## LiB4Ge (Pmmm)
PBE results
mass density: 3.557 g/cm³
nearest-neighbor distance averaged over all atoms: 1.992 Å
cell parameter a: 3.047 Å
b-axis lattice constant: 3.641 Å
c: 5.167 Å
mean bond length between the Li site and its 12 nearest neighbours: 2.517 Å

## TaNb2MoCo8 (P3m1)
SevenNet-0 (machine-learned potential) results
lowest q = 0 optical phonon frequency ν_opt (minus sign if imaginary): 54.78 cm-1

## pyrochlore La2Ti2O7, +1% (001) biaxial strain
PBEsol results
atomic volume: 12.8 Å³ per atom
experiment: unstrained La2Ti2O7 (P21): volume 12.65 Å³/atom (diffraction)

## coesite (SiO2), +0.75% (001) biaxial strain
r²SCAN+D3(BJ) results
calculated smallest valence-to-conduction band gap at the same k-point: 6.612 eV
experiment: unstrained SiO2 (P42/mnm): optical gap 8.75 eV (single crystal, 290 K, optical absorption threshold)